{"formula": "Mn2PtCu", "sg": "F222", "xc": "r2SCAN", "remark": "not the ground state", "bulk modulus [GPa]": 141}
{"formula": "trigonal barium silicide", "xc": "PET-MAD-S 1.6 (machine-learned potential)", "bulk modulus [GPa]": 49, "observed": "BaSi2 (Pnma): bulk modulus = 27.9 GPa"}
{"formula": "monoclinic Ge3Te4", "sg": "C2/m, no. 12", "xc": "PET-OMat-S (machine-learned potential)", "bulk modulus [GPa]": 36}
{"formula": "rhombohedral InAu2Mg4", "sg": "R-3m, no. 166", "xc": "MACE-MPA-0 (machine-learned potential)", "bulk modulus [GPa]": 46}
{"formula": "rhombohedral Al2Ga2NP3", "sg": "R3m, no. 160", "xc": "SevenNet-0+D3(BJ) (machine-learned potential)", "bulk modulus [GPa]": 93}
{"formula": "monoclinic Zn2RuLa4", "sg": "C2/m, no. 12", "xc": "PBEsol", "bulk modulus [GPa]": 54}
{"formula": "Ag5Cu", "sg": "Amm2", "xc": "MEAM (force field)", "bulk modulus [GPa]": 117}
{"formula": "tetragonal CuRh2Mo", "sg": "I4/mmm, no. 139", "xc": "HSE06", "bulk modulus [GPa]": 269}
{"formula": "tetragonal Pt5V4Nb", "sg": "P4/mmm, no. 123", "xc": "MACE-MPA-0 (machine-learned potential)", "bulk modulus [GPa]": 245}
{"formula": "Cu2RuPtZn", "sg": "C2", "xc": "PET-OMAD-S (machine-learned potential)", "bulk modulus [GPa]": 191}
{"formula": "CaNb2Ru3", "sg": "P4/mmm", "xc": "SevenNet-l3i5 (machine-learned potential)", "bulk modulus [GPa]": 120}
{"formula": "monoclinic AgYSTe", "sg": "P21, no. 4", "xc": "MACE-MPA-0+D3(BJ) (machine-learned potential)", "bulk modulus [GPa]": 56}
{"formula": "SnSi2Ge3", "sg": "C2/m", "xc": "PBEsol", "bulk modulus [GPa]": 67}
{"formula": "rhombohedral Bi2CaLi2Na2", "sg": "R-3m, no. 166", "xc": "PBEsol", "bulk modulus [GPa]": 26}
{"formula": "monoclinic AuCaBaO2Cl", "sg": "P2/m, no. 10", "xc": "PBEsol", "bulk modulus [GPa]": 50}
{"formula": "monoclinic GaSr2SbP", "sg": "P21/m, no. 11", "xc": "MACE-MPA-0 (machine-learned potential)", "bulk modulus [GPa]": 32}
{"formula": "cubic ordered Ba0.25Ca0.75O", "sg": "Pm-3m, no. 221", "xc": "SevenNet-0 (machine-learned potential)", "bulk modulus [GPa]": 92}
{"formula": "trigonal ordered Mg0.5Zn0.5Se", "sg": "P3m1, no. 156", "xc": "PET-OMat-S+D3(BJ) (machine-learned potential)", "bulk modulus [GPa]": 55}
{"formula": "Ba2Sr3Pd", "sg": "Immm", "xc": "PBEsol", "bulk modulus [GPa]": 14}
{"formula": "Hf8AlGa3S2", "sg": "P1", "xc": "PET-OMAD-S (machine-learned potential)", "bulk modulus [GPa]": 121}
{"formula": "trigonal Ti4HfS4Se6", "sg": "P3m1, no. 156", "xc": "rVV10", "bulk modulus [GPa]": 38}
{"formula": "rhombohedral Sn2Pb3S2Se3", "sg": "R3m, no. 160", "xc": "PET-MAD-S 1.6 (machine-learned potential)", "bulk modulus [GPa]": 51}
{"formula": "Pd3Al", "sg": "I4/mcm", "xc": "PBEsol", "bulk modulus [GPa]": 186}
{"formula": "Sc4RhNi2", "sg": "R-3m", "xc": "PBEsol", "bulk modulus [GPa]": 100}
{"formula": "rhombohedral LuFrS2", "sg": "R-3m, no. 166", "xc": "PET-MAD-S 1.6+D3(BJ) (machine-learned potential)", "bulk modulus [GPa]": 46}
{"formula": "monoclinic Au2La3Si4", "sg": "C2/m, no. 12", "xc": "PET-MAD-S 1.6 (machine-learned potential)", "bulk modulus [GPa]": 78}
{"formula": "monoclinic CaSrBa2S4", "sg": "P2/m, no. 10", "xc": "PBEsol", "bulk modulus [GPa]": 51}
{"formula": "tetragonal PdRh4Mg5", "sg": "P4/mmm, no. 123", "xc": "PBEsol", "bulk modulus [GPa]": 124}
{"formula": "tetragonal Pt4CrV3", "sg": "I4/mmm, no. 139", "xc": "r2SCAN", "remark": "doubtful", "bulk modulus [GPa]": 211}
{"formula": "cubic Ga4Al3MnCo8", "sg": "Pm-3m, no. 221", "xc": "SevenNet-0 (machine-learned potential)", "bulk modulus [GPa]": 180}
{"formula": "trigonal PbLa2I2", "sg": "P-3m1, no. 164", "xc": "rVV10", "bulk modulus [GPa]": 24}
{"formula": "monoclinic In2Co3O8", "sg": "C2/m, no. 12", "xc": "r2SCAN", "bulk modulus [GPa]": 203}